Computed values

Ta2O5 (No. 225) by HSE06 -> cell volume per atom 23.6 A^3/atom [experiment: Ta2O5 (Pmmm): volume = 12.73 Å³/atom (diffraction)]
W4ReSi10 (I4/m) by r²SCAN -> cell volume per atom 13.3 A^3/atom